Calculated properties

1. Co6Cu2FeNi in Amm2: GAM near-Fermi-level density of states (DOS, window half-width ≈ 0.2 eV) 0.891 states/eV per atom, spin polarization near the Fermi level -68.28 %, max. atomic spin moment m<sub>s</sub> 2.763 Bohr magnetons
2. monoclinic BaO<sub>6</sub>Ti<sub>2</sub>Tl in Cm: MS-PBEl (remark: doubtful: it includes the strain energy of another functional's geometry) E<sub>f</sub> -2.41 eV atom⁻¹
3. B3 aluminum arsenide: GFN1-xTB (tight binding) mean atomic volume 21.7 A^3/atom; vs experiment: volume = 22.67 Å³/atom (diffraction)
4. Ca3AsBrCl2 in P4/mmm: PBEsol E<sub>f</sub> -2.00 eV atom⁻¹
5. trigonal O<sub>6</sub>SbYZr in P-31c: vdW-DF-cx calculated VBM–CBM gap 3.57 eV
6. triclinic C<sub>14</sub>H<sub>16</sub>Cl<sub>2</sub>N<sub>2</sub>O<sub>6</sub> in P-1, (100) in-plane biaxial strain of +2.4%, no out-of-plane cell relaxation: rVV10 calculated VBM–CBM gap 1.37 eV
7. monoclinic Co<sub>3</sub>CuPt<sub>3</sub> in Cm: optB88-vdW magnetization M 0.90 μ_B/atom
8. trigonal Mo<sub>3</sub>NbSSe<sub>7</sub> in P3m1, +1.6% equibiaxial strain in (0001): rVV10 near-Fermi-level density of states (DOS, window half-width ≈ 0.4 eV) 0.251 states/eV per atom, strain energy 6.449 meV atom⁻¹, mean in-plane stress σ<sub>∥</sub> (positive = tensile) 2.946 GPa
9. cubic Au<sub>3</sub>O<sub>4</sub>Sb in P-43n: LDA (remark: doubtful: it includes the strain energy of another functional's geometry) E<sub>f</sub> -0.23 eV atom⁻¹
10. La2Pd3PtAgGa3 in Cm, -3% biaxial strain in the (001) plane, other dimensions held: r2SCAN (remark: doubtful: it relaxed to a cell whose proportions differ from the given one's by over 8%) calculated VBM–CBM gap 0.00 eV
11. Ti6C3S2 in C2/m, -1% biaxial strain in the (100) plane: r2SCAN first-shell C bond distance (max.) 2.169 Å, strain component in the direction normal to (100) 0.689 %
12. 4Hc-tantalum diselenide, +0.5% equibiaxial strain in (0001): r²SCAN+D3(BJ) near-Fermi-level density of states (DOS, window half-width ≈ 0.4 eV) 0.641 states/eV per atom, strain energy 0.770 meV atom⁻¹, mean in-plane stress σ<sub>∥</sub> (positive = tensile) 1.103 GPa
13. trigonal SeSn<sub>2</sub>Te<sub>3</sub>Zn<sub>2</sub> in P3m1: rev-vdW-DF2 orientationally averaged effective hole mass (harmonic average) 1.153 mₑ
14. keatite (silica), -3% [110] uniaxial strain: r2SCAN calculated VBM–CBM gap 6.30 eV; vs experiment: unstrained SiO2 (phase not stated): band gap = 9.0 eV (300 K)
15. rhombohedral Ba<sub>2</sub>LaO<sub>6</sub>Sb in R-3: LDA CBM effective mass 0.63 mₑ
16. hexagonal tungsten carbide in P-6m2, +3% [11-20] uniaxial strain: HSE06 calculated VBM–CBM gap 0.00 eV; vs experiment: unstrained WC (P-6m2): band gap = 0 eV (a metal, no gap)